Simulation summary

crystal; space group; case; theory; result; measured
β-silicon carbide; -; -; DFT-LDA; a 4.340 Å; a = 4.358 Å (β)
Sr2HfO4; Pbam; (010) surface, 15.5 Å film; PBE0@PBE; computed band gap Eg 4.99 eV; -
C49 titanium disilicide; -; -; GGA-PBEsol; average volume per atom 13.9 Å³ per atom; TiSi2 (Fddd): volume = 14.14 Å³/atom (diffraction)
B2 WMo; -; -; EAM (force field); average volume per atom 15.9 Å³ per atom; -
Te8Se; C2; (100) surface, 3.7 Å film; GGA-PBEsol; ionization energy 5.00 eV; -
Hf3C2N; I4/mmm; (001) surface, 6.9 Å film; GGA-PBE; computed band gap Eg 0.00 eV; -
triclinic Al6GaYIn4N12; P1; neutral vacant N site (site 2 of 12), relative to the pure elements, supercell of 24 atoms; r2SCAN+D3(BJ); formation energy E_f 4.32 eV; -
MoW2Nb2S10; -; nanosheet; r2SCAN meta-GGA; WF 6.00 eV; -
WZ indium phosphide (10-10); -; slab thickness = 7.3 Å; GGA-PBE; surface formation energy 0.49 J/m2; InP (F-43m): surface energy = 0.86 J/m² ((110) face, fracture surface energy)
rock-salt silver chloride (001); -; slab thickness = 16.9 Å; HSE06@PBE; computed direct band gap 3.780 eV; bulk AgCl (Fm-3m): smallest direct gap = 5.15 eV (single crystal, direct transition at zone centre)
InGaAs2; P3m1; -; r2SCAN meta-GGA; computed gap between the highest occupied and lowest unoccupied levels 0.117 eV; -
trigonal Al3PAsSb; P3m1; substitutional Si impurity at the Al site (next to 3 As and 1 Sb), x_Si = 3.7%; r2SCAN meta-GGA; "a 4.074 Å; lattice parameter c 10.02 Å; average bond length at the dopant site (4 nearest neighbors) 2.485 Å; ΔV_atom/V_atom -0.412 %"; -
orthorhombic CrGeTe2 (001); Pnnm; slab thickness = 4.0 Å; GGA-PBEsol; magnetic moment 1.00 Bohr magnetons per atom; -
trigonal PtSeTe; P3m1; -; PBE+D3(BJ); average volume per atom 21.9 Å³ per atom; -
monoclinic tungsten diarsenide (WAs2); C2/m; -; PET-MAD-S 1.6 (machine-learned potential); formation energy -0.08 eV/atom; -
orthorhombic LiH2N; Fddd; -; PBE+D3(BJ); "average electronic part of the relative permittivity 2.743; zero-frequency electronic refractive index (directional average) 1.656"; -